Calculated properties

| Compound | Space group | Theory | ΔH_f [eV per atom] | measured |
|---|---|---|---|---|
| lautite (CuAsS) | No. 62 | r²SCAN | -0.24 | formation enthalpy -64.11 kJ/mol, or -0.2215 eV/atom (298 K, EMF with Cu+ solid electrolyte) |
| TiCo7 | Fm-3m | r²SCAN | -0.05 | - |
| OsFeB4 | No. 31 | r²SCAN | -0.09 | - |
| Fe2BO4 | No. 227 | r2SCAN+U | -1.80 | - |
| InCuTe2 | No. 122 | HSEsol | -0.40 | formation enthalpy -107.1 kJ/mol |
| Be3As2 | No. 122 | r2SCAN+rVV10 | -0.17 | - |
| Fe2SbSe4Br | No. 87 | r2SCAN+rVV10 | -0.35 | - |
| Co2SiP | No. 14 | r²SCAN | -0.52 | - |